Computed values

- orthorhombic Ta<sub>3</sub>N<sub>5</sub> in #44: PET-OMat-S (machine-learned potential) formation energy -1.0 eV per atom [observed: Ta3N5 (Cmcm): formation enthalpy = -849.8 kJ/mol (powder, high-temperature oxide melt drop solution calorimetry)]
- C15 HfV<sub>2</sub> in #227: SevenNet-l3i5 (machine-learned potential) formation energy 0.0 eV per atom
- 3R-MoSSe in R3m: DFT (r2SCAN) (remark: doubtful: it includes the strain energy of another functional's geometry) formation energy -0.9 eV per atom
- trigonal Ag<sub>2</sub>HgTiO<sub>4</sub> in #164: MACE-MPA-0 (machine-learned potential) formation energy -1.1 eV per atom